| compound | space group | experimental value | theory | result |
|---|---|---|---|---|
| orthorhombic BH4LiO4 | Pbca, #61 | volume = 7.76 Å³/atom (120 K, diffraction) | r2SCAN meta-GGA | volume 7.6 Å³ per atom |
| tetragonal Ca2CuIr | P4/mmm, #123 | - | r2SCAN meta-GGA | width of hyperbolic range 0.00 eV; mean interband ε2 from 800 to 2500 nm 37 |
| marcasite-type FeSe2 | - | - | r2SCAN + SOC | valence spin splitting 0.00 meV; valence spin splitting coefficient α 0.00 eV Å; conduction spin splitting 0.00 meV; conduction spin splitting coefficient α 0.00 eV Å |
| hexagonal Mg3Y4 | P6/mmm, #191 | - | r2SCAN meta-GGA | states at the Fermi level per eV per atom of its element (Y 4d) 2.07 |
| tetragonal CGe2Sc2V2 | I4/mmm, #139 | - | r2SCAN meta-GGA | plasma frequency 1.84 eV; rms Fermi velocity 2.00 ×10⁵ m/s; resistivity times mean free path 32.5 ×10⁻¹⁶ Ω m²; lowest plasma frequency 1.81 eV; highest plasma frequency 1.85 eV; resistivity times mean free path along best axis 31.1 ×10⁻¹⁶ Ω m² |
| orthorhombic ordered Hg0.5Cd0.5S | Pmn21, #31 | - | GW (G0W0@r2SCAN) | calculated band gap 1.27 eV |
| monoclinic O6PbTi2 | C2/m, #12 | - | r2SCAN meta-GGA | mean electron effective mass 0.71 electron masses |
| monoclinic C2H4CdCl2N4 | P21/c, #14 | - | r2SCAN+rVV10 | elastic constant (C44) 14.8 GPa; elastic constant (C55) 16.8 GPa; elastic constant (C66) 10.2 GPa; elastic constant (C15) -4.9 GPa; elastic constant (C25) -7.2 GPa; elastic constant (C35) -24.3 GPa |
| Na2Cd(SO4)2 | C2/c | - | HSE06 hybrid DFT | calculated least direct gap 6.24 eV; calculated band gap with spin-orbit coupling 6.00 eV |
| BaAuSeF | Cmme | - | HSE06 hybrid DFT | calculated band gap 2.39 eV |
| orthorhombic BaBi2Ni | Cmcm, #63 | - | r2SCAN+rVV10 | elastic constant (C11) 75.8 GPa; elastic constant (C12) 34.9 GPa; elastic constant (C13) 44.1 GPa; elastic constant (C22) 92.4 GPa; elastic constant (C23) 41.3 GPa; elastic constant (C33) 90.7 GPa |
| monoclinic AgBr6O2Os2 | Cm, #8 | - | r2SCAN+rVV10 | width of hyperbolic range 0.71 eV; mean interband ε2 from 800 to 2500 nm 4.1 |
| rhombohedral Fe8SnZr3 | R3m, #160 | - | r2SCAN meta-GGA | mean Bader basin volume (Zr) 14.3 Å³; mean Bader basin volume (Fe) 14.3 Å³; mean Bader basin volume (Sn) 20.5 Å³ |
| FeRh4Al5 | P4/mmm | - | r2SCAN meta-GGA | volume 12.8 Å³ per atom |
| orthorhombic AgMnTe2 | Ibam, #72 | - | r2SCAN+rVV10 | calculated whole band gap of the insulating spin 1.28 eV |
| monoclinic AgCs5O | C2/c, #15 | - | r2SCAN meta-GGA | mean Bader charge (Cs) 0.49 e; mean Bader charge (Ag) -0.96 e; mean Bader charge (O) -1.47 e |
| cubic F6MgTi | Fm-3m, #225 | - | r2SCAN meta-GGA | gap slope with pressure 29.7 meV/GPa; calculated gap slope with log volume -2.55 eV; calculated least direct gap slope with log volume -2.55 eV; hydrostatic bulk modulus 85.9 GPa |
| tetragonal Mo5TiV2 | I4/mmm, #139 | - | r2SCAN meta-GGA | colour CIELAB (L*) 82; colour CIELAB (a*) -1; colour CIELAB (b*) 2; colour CIELAB (C*) 2 |
| cubic FeSSe | P213, #198 | - | r2SCAN meta-GGA | distance to the next valence band 0.00 eV |
| cubic Pd3Se4V | P-43m, #215 | - | r2SCAN+rVV10 | nearest neighbours (V–Se) 2.37 Å; nearest neighbours (Pd–Se) 2.46 Å |
| tetragonal Cu2Gd2O2SSe | P4mm, #99 | - | r2SCAN meta-GGA | mean electron effective mass 0.41 electron masses |
| orthorhombic Hf2OZr | Pnna, #52 | - | r2SCAN meta-GGA | colour CIELAB (L*) 76; colour CIELAB (a*) 0.00; colour CIELAB (b*) 1; colour CIELAB (C*) 1 |
| C17H9ClN2O2 | P-1 | - | r2SCAN+rVV10 | formation energy -0.10 eV per atom |
| hexagonal Nb2O6Sr | P63/mcm, #193 | Nb2O6Sr (P21/c): band gap = 4.18 eV (powder, UV-vis diffuse reflectance absorption edge) | HSE06 hybrid DFT | calculated band gap 5.23 eV |